Formula; Space group; observed; Functional; Result
tetrataenite (FeNi); -; "a = 2.533, c = 3.582 Å (tetrataenite, tetraauricupride type, primitive tetragonal cell, Z=1); FeNi (tetrataenite, P4/mmm): density = 8.28 g/cm³"; GGA-PBEsol; "lattice constant a 2.473 Å; lattice constant c 3.523 Å; density 8.825 g/cm³; mean distance to the nearest neighbour 2.473 Å; shortest distance between two atoms 2.473 Å"
ClOV; Pmmn; band gap = 2.0 eV (orthorhombic layered oxyhalide (FeOCl type), optical absorption); PBE+U; theoretical band gap 2.13 eV